Simulation summary

Compound; Space group; expt.; Method; Modulus of rigidity [GPa]; Young's modulus [GPa]
CaLa2Te4; I-42d; -; r²SCAN; 24; 60
MnCoRu4Sn2; P4/mmm; -; r²SCAN; 95; 247
RhVO4; Cmmm; -; r²SCAN; 90; 244
InTiF6; P-1; -; r2SCAN+U; 23; 51
Fe5Ga3O12; Cm; -; r2SCAN+U; 67; 179
Ba4Sm4Zn2Ni2Mn2Fe2O21; P-4m2; -; r²SCAN; 79; 202
NaLa2Sb3O11; Pn-3; -; r²SCAN; 59; 152
Lu4Cu4Mn3FeSc4O20; Cm; -; r2SCAN+U; 49; 134
Nb4Mn6ZnAl; P-3m1; -; r²SCAN; 92; 216
PbGe3TeSe3; Pm-3m; -; r2SCAN+rVV10; 41; 100
Al2VO4; Cmcm; -; r2SCAN+U; 110; 281
Cu3CrTe2S2; Cmm2; -; r²SCAN; 19; 49
olivine-type BeAl2O4; -; shear modulus = 160 GPa (single crystal, aggregate average of measured single-crystal elastic constants), Young's modulus = 451 GPa (alexandrite); r²SCAN; 165; 402
Ni2O(OH)2; R-3m; -; r2SCAN+U+rVV10; 59; 147
ZrTe2; P63/mmc; -; r2SCAN+rVV10; 14; 36
CaCu3Re4O12; Im-3; -; r2SCAN+U; 88; 234
GeNbO4; I41md; -; r²SCAN; 116; 300
NaV3O5; Cmcm; -; r²SCAN; 82; 210
NbO(PO4); Pnma; -; r²SCAN; 43; 104
Sb2B3N3Te2Br2; P321; -; r2SCAN+rVV10; 24; 62
K3AlGe2Ta4O17; C2/m; -; r²SCAN; 137; 337
Ca3Y7Co9RuC10; P2; -; r²SCAN; 62; 158
NaCu3MnTeO6; C2; -; r2SCAN+U; 35; 95
TiMn2; R-3m; TiMn2 (P63/mmc): Young's modulus = 217 GPa (micro-indentation at room temperature); r²SCAN; 93; 193
Cu4Nb3WO12; Cm; -; r²SCAN; 21; 58
CrPd5Ag4; R-3m; -; r²SCAN; 48; 130
hollandite TiO2; I4/m; TiO2 (phase not stated): shear modulus = 112 GPa (298 K, isotropic average from single-crystal elastic constants), Young's modulus = 280 GPa (typical, dense ceramic); r²SCAN; 42; 111
Ni3O4; Cmmm; -; r²SCAN; 86; 220
CaSO4; Cm; CaSO4 (anhydrite, Cmcm): shear modulus = 34 GPa, Young's modulus = 79 GPa; r²SCAN; 6; 16
Fe3RhGe4; R3; -; r²SCAN; 67; 171
Hg3P2I2; R-3m; -; r2SCAN+rVV10; 12; 33
Ta3Nb2Ir15; R-3m; -; r²SCAN; 220; 545